Computed values

According to PBEsol, Li₂H₂SeO₅ (P2₁) has a lattice constant a of 5.625 Å, a lattice constant b of 4.943 Å, a lattice constant c of 8.449 Å, a density of 2.584 g/cm³, a mean distance to the nearest neighbour of 1.515 Å and a β of the conventional cell of 107.0 °. When it is measured, a = 5.58, b = 5.028, c = 8.452 Å (diffraction, on the paper's own axes) and the density is 2.565 g/cm³.

At the PBE level, thallium chloride (Fm-3m) shows a lattice constant a of 6.528 Å, a density of 5.726 g/cm³, a mean distance to the nearest neighbour of 3.264 Å and a mean distance from Tl to its 6 nearest neighbours of 3.264 Å. Experimentally, TlCl (Fm-3m) has a density of 6.37 g/cm³ (NaCl structure). Experimentally, TlCl (Fm-3m) has a = 6.3 Å (film).

According to PBE, S_Se in chalcopyrite silver gallium selenide (substitution level 1/16) has a lattice constant a of 6.035 Å, a lattice constant c of 11.24 Å, a mean distance from the doped site to its 4 nearest neighbours of 2.458 Å and a change in volume per atom of -0.921 %.

According to PBEsol, Si substituting for P in AlBP2 (P-4m2) (1 in 16) has a lattice constant a of 3.455 Å, a lattice constant c of 5.278 Å, a mean distance from the doped site to its 2 nearest neighbours of 2.067 Å and a change in volume per atom of 0.096 %.

According to PBEsol, Cl substituting for O (12-fold site) in La2O3 (C2/m) (under -4.5% of biaxial strain in the (11-20) plane, 1 in 15) has a lattice constant a of 6.459 Å, a lattice constant b of 4.210 Å, a lattice constant c of 5.764 Å, a mean distance from the doped site to its 12 nearest neighbours of 2.937 Å and a change in volume per atom of 2.684 %.

According to PBE+D3(BJ), 3R-molybdenum diselenide has a lattice constant a of 3.284 Å, a lattice constant c of 18.98 Å, a density of 7.135 g/cm³, a mean distance to the nearest neighbour of 2.528 Å and a mean spacing of the layers of 6.327 Å. Experimentally, it has a = 3.292, c = 19.392 Å (3R). Experimentally, MoSe2 (hexagonal, P63/mmc) has a density of 6.9 g/cm³ (298 K).

According to PBE, Hg_Li (site 2 of 2) in Li₄AgCl₅ (R-3m) (substitution level 1/12) has a lattice constant a of 3.768 Å, a lattice constant c of 45.97 Å, a mean distance from the doped site to its 6 nearest neighbours of 2.997 Å and a change in volume per atom of 3.847 %.

According to r²SCAN, Rb_Cs in rock-salt cesium fluoride (substitution level 1/16) has a lattice constant a of 5.993 Å, a mean distance from the doped site to its 6 nearest neighbours of 2.903 Å and a change in volume per atom of -1.048 %.

At the PBE+D3(BJ) level, Bi₂InSbTe₆ (Cm) shows a lattice constant a of 20.11 Å, a lattice constant b of 4.336 Å, a lattice constant c of 7.474 Å, a density of 7.294 g/cm³, a mean distance to the nearest neighbour of 3.015 Å and a β of the conventional cell of 97.21 °.

At the PBE+D3(BJ) level, TaSnS₂Se₂ (Pm) shows a lattice constant a of 5.809 Å, a lattice constant b of 3.577 Å, a lattice constant c of 6.630 Å, a density of 6.290 g/cm³, a mean distance to the nearest neighbour of 2.532 Å and a β of the conventional cell of 91.39 °.

At the PBE+D3(BJ) level, InGa₃Se₃S (P3m1) shows a lattice constant a of 3.796 Å and a lattice constant c of 15.93 Å.

At the PBEsol level, a two-dimensional crystal of BiSb₃Se₄Te₂ shows a lattice constant a of 4.100 Å, a lattice constant b of 7.112 Å and a height between the outermost atoms of 7.187 Å.

At the PBEsol level, O substituting for N in Ta2N (P-3m1) (1 in 9) shows a lattice constant a of 3.069 Å, a lattice constant c of 4.854 Å, a mean distance from the doped site to its 6 nearest neighbours of 2.217 Å and a change in volume per atom of 0.169 %.

According to r²SCAN, thorium titanate (C2/c) has a lattice constant a of 10.82 Å, a lattice constant b of 8.594 Å and a lattice constant c of 5.199 Å. In the lab, ThTi2O6 (C2/c) shows a = 10.799, b = 8.57, c = 5.192 Å (single crystal, single-crystal XRD, on the paper's own axes).

At the LDA level, La_Y (site 1 of 2) in Y₂Ni₂SiTe (R3m) (substitution level 1/8) shows a lattice constant a of 4.308 Å, a lattice constant c of 21.45 Å, a mean distance from the doped site to its 10 nearest neighbours of 2.931 Å and a change in volume per atom of 1.714 %.

According to PBEsol, Zn_Al in wurtzite aluminum arsenide (P6₃mc) (substitution level 1/18) has a lattice constant a of 4.006 Å, a lattice constant c of 6.583 Å, a mean distance from the doped site to its 4 nearest neighbours of 2.439 Å and a change in volume per atom of -0.207 %.

According to PBE, Zn₂SnSiN₄ (I-4) has a lattice constant a of 4.637 Å, a lattice constant c of 9.025 Å, a density of 5.708 g/cm³, a mean distance to the nearest neighbour of 1.884 Å and a mean distance from Zn to its 4 nearest neighbours of 2.073 Å.

According to PBE, Ti₈C₅ (R-3m) has a lattice constant a of 6.133 Å and a lattice constant c of 14.87 Å. As measured, Ti8C5 (R-3m) has a = 6.115, c = 14.9 Å (trigonal ordered).

According to PBEsol, CsBiF₄ (R-3m) has a lattice constant a of 4.190 Å, a lattice constant c of 23.15 Å, a density of 5.914 g/cm³, a mean distance to the nearest neighbour of 2.421 Å and a mean distance from Cs to its 6 nearest neighbours of 2.914 Å.

At the PBEsol level, Ta₃CN₂ (Amm2) shows a lattice constant a of 5.826 Å, a lattice constant b of 9.005 Å, a lattice constant c of 5.256 Å, a density of 14.04 g/cm³, a mean distance to the nearest neighbour of 2.083 Å and a shortest distance between two atoms of 2.035 Å.

According to r2SCAN+rVV10, Ge4S2SeTe (Pm) has a lattice constant a of 4.587 Å, a lattice constant b of 3.792 Å and a lattice constant c of 10.89 Å.

According to PBE, Br_Se in SnGe₂SeTe₂ (P3m1) (substitution level 1/4) has a lattice constant a of 4.261 Å, a lattice constant c of 11.05 Å, a mean distance from the doped site to its 6 nearest neighbours of 3.150 Å and a change in volume per atom of 1.819 %.

At the PBEsol level, zinc metastannate (C2/m) shows a lattice constant a of 12.85 Å, a lattice constant b of 3.234 Å, a lattice constant c of 6.060 Å, a density of 6.309 g/cm³, a mean distance to the nearest neighbour of 1.957 Å and a β of the conventional cell of 104.0 °.

According to PBEsol, Cd₂ZnHgSSe₃ (Pm) has a lattice constant a of 6.824 Å, a lattice constant b of 4.175 Å and a lattice constant c of 7.283 Å.